Compound & Space group & Case & measured & Method & Volume [Å³ per atom] \\
\hline
WAlO4 & #65 & -1.5% axial strain in the [001] direction & unstrained WAlO4 (C2/m): volume 9.78 Å³/atom (diffraction) & rMS-RPBEl & 10.1 \\